| crystal | symmetry | case | functional | remark | result | experiment |
|---|---|---|---|---|---|---|
| Ga3AlB11P15 | P1 | - | r2SCAN+D3(BJ) | - | theoretical widest gap near the Fermi level 0.656 eV; theoretical gap between filled and empty levels 0.656 eV | - |
| BaLa2Te4 | Cmcm | neutral H interstitial, 28-atom cell | HSE06 | - | theoretical widest gap near the Fermi level 0.644 eV; theoretical gap between filled and empty levels 0.000 eV | - |
| HgSSe₃Zn₃ | P1 | Seᵢ× center, 32-atom cell | LDA | - | theoretical widest gap near the Fermi level 0.332 eV; theoretical gap between filled and empty levels 0.332 eV | - |
| beta-MgMoO4 | C2/m | - | HISS | - | theoretical widest gap near the Fermi level 6.233 eV; theoretical gap between filled and empty levels 6.233 eV | band gap = 4.97 eV (single crystal, optical absorption edge) |
| hexagonal La2O3 | P-3m1 | H substituting for O (4-fold site), 1 in 27 | HSE06 | - | theoretical widest gap near the Fermi level 4.762 eV; largest spin moment on one atom 0.043 μB | undoped La2O3 (P-3m1): band gap = 5.7 eV |
| C₂IKN₂ | C2/m | - | TASK | - | theoretical widest gap near the Fermi level 5.763 eV; theoretical gap between filled and empty levels 5.763 eV | - |
| Al₅InP₆ | C222 | - | SOGGA11-X | - | theoretical widest gap near the Fermi level 4.138 eV; theoretical gap between filled and empty levels 4.138 eV | - |
| Al₅GaP₆ | R3 | V_Al× center (site 2 of 3), 48-atom cell | mBJ | - | theoretical widest gap near the Fermi level 1.542 eV; theoretical gap between filled and empty levels 0.857 eV | - |
| sodium hexafluorostannate | P3̄1m | Cl_F center, 1 in 36 | HISS | doubtful: the cell isn't fully relaxed | theoretical widest gap near the Fermi level 7.099 eV; theoretical gap between filled and empty levels 7.099 eV | - |
| OSiY | R3̄m | Sb_Si center, 1 in 14 | HSE06 | - | theoretical widest gap near the Fermi level 1.179 eV; theoretical gap between filled and empty levels 0.000 eV | - |
| Be₂CdSe₅Zn₂ | R3m | V_Se× center (next to 4 Zn), 40-atom cell | r2SCAN0+SOC | - | theoretical widest gap near the Fermi level 2.688 eV; theoretical gap between filled and empty levels 2.688 eV | - |
| BaIn₂Te₄ | Cccm | - | WC | - | theoretical widest gap near the Fermi level 1.018 eV; theoretical gap between filled and empty levels 1.018 eV | - |